- CuPt-type Ga2AsSb: PBE+D3 (remark: doubtful) DOS within ~0.2 eV of EF 0.030 states/eV per atom
- Hg2STe in P-4m2, No. 115: r2SCAN unit cell dimension a 4.433 angstrom, lattice parameter c 6.224 angstrom, density 7.613 g/cm3, avg. NN distance rNN 2.663 angstrom, minimum first-shell coordination distance d_min of S 2.614 angstrom, longest S bond length in the first coordination shell 2.614 angstrom
- LiSbSe2 in R-3m, No. 166: PBE+D3 bulk modulus 43 GPa
- L11 PtAg in R-3m: PBEsol E_f -0.05 eV per atom
- GaAl3N4 in P-4m2, -3.6% biaxial strain in the (110) plane: GW (G0W0@PBE) calculated lowest direct band-gap energy E_dir 4.583 eV [measured: Al0.75Ga0.25N (alloy, wurtzite, P63mc): band gap = 5.25 eV (film, 300 K, deep-UV photoluminescence)]
- Sc2TaNbO8 in P2, No. 3, ε_[100] = +2.4%, uniaxial: PBEsol (remark: doubtful) hole effective mass (harmonic mean over directions) 2.442 m_e
- ScNbO4 (scandium niobate) in P-4m2, No. 115: PBEsol hole effective mass (harmonic mean over directions) 1.398 m_e
- PbRuO3 in Pm-3m, No. 221: PBEsol DOS at the Fermi level 0.610 states/eV per atom, spin polarisation in the vicinity of the Fermi level -2.46 %, largest local magnetic moment (spin contribution) 0.649 μB
- Hg2SSe in P3m1, -2.25% biaxial strain in the (0001) plane: Stillinger-Weber (force field) (remark: without LO-TO splitting) highest phonon wavenumber at q = 0 (without LO–TO splitting) 345 cm⁻¹
- Al3PAs2 in P3m1, No. 156, in the Ga3PAs2 lattice: GFN1-xTB (tight binding) isotropic shear modulus μ (Hill approximation) 26.05 GPa, E_VRH 64.76 GPa, elastic modulus C11 82.00 GPa, elastic modulus C12 27.94 GPa, elastic modulus C13 19.09 GPa, elastic modulus C33 82.12 GPa
- As2Se3 (arsenic triselenide), 2D form: HSE06@PBE electron affinity (EA) 3.48 eV
- LiMnPO4 (lithium manganese phosphate) in P-42c, No. 112: PBEsol magnetization M 0.71 μB/atom
- MnSe (manganese selenide) in I-4m2, No. 119, +2% biaxial strain in (110), no Poisson relaxation: PBE magnetization M 0.00 μB/atom
- 14H-silicon carbide, ε_[1-100] = -1.6%, uniaxial: r2SCAN unit cell dimension a 3.044 angstrom, lattice parameter c 35.27 angstrom, density 3.262 g/cm3, avg. NN distance rNN 1.868 angstrom, minimum first-shell coordination distance d_min of C 1.868 angstrom, longest C bond length in the first coordination shell 1.891 angstrom [measured: unstrained SiC (4-layer polytype, P63mc): density = 3.18 g/cm³ (ceramic, sintered, mixed 4H/6H, powder with 0.38 wt% O); unstrained SiC (P3m1): a = 3.08, c = 35.277 Å (diffraction)]
- Pb2ZrSnO6 in P4/mmm, No. 123: MACE-MPA-0 (machine-learned potential) cell volume per atom 14.4 Å3/atom
- CsVMo2O8 in P-3m1, No. 164, external pressure of 4 GPa: HSE03 magnetization M 0.17 μB/atom